TiNbSe4 (space group Cmmm); DFT (PBEsol); cell volume per atom: 22.3 Å³ per atom
Lu8Te (space group P-62m), -3% uniaxial strain along [11-20]; DFT (PBE); calculated band-gap energy: 0.00 eV
GdPtSb (space group F-43m); DFT (PBE); maximum site-projected spin moment: 6.973 Bohr magnetons
Fe2PtCo (space group Pmmm); PET-OMat-S (machine-learned potential); cell volume per atom: 12.7 Å³ per atom
W2ReMoO8, 2D sheet, +1.5% equibiaxial in-plane strain; DFT (PBEsol); density of states N(E) averaged over approximately E_F ± 0.2 eV: 0.241 states/eV per atom; mean in-plane stress (σ_xx + σ_yy)/2 (negative in compression): 4.388 N/m
MgCoGeO4 (space group Imma), -0.5% biaxial strain in the (010) plane; DFT (PBEsol); maximum site-projected spin moment: 2.300 Bohr magnetons; E(ε) − E(0): 0.450 meV/atom; mean in-plane stress (negative in compression): -1.461 GPa
InGaTeSe (space group Ima2); MACE-MPA-0 (machine-learned potential); formation enthalpy: -0.41 eV/atom
germanium(IV) oxide (space group P6_322); PET-OMat-S+D3(BJ) (machine-learned potential); cell volume per atom: 17.6 Å³ per atom; vs observed: GeO2 (P42/mnm): volume 9.21 Å³/atom (diffraction)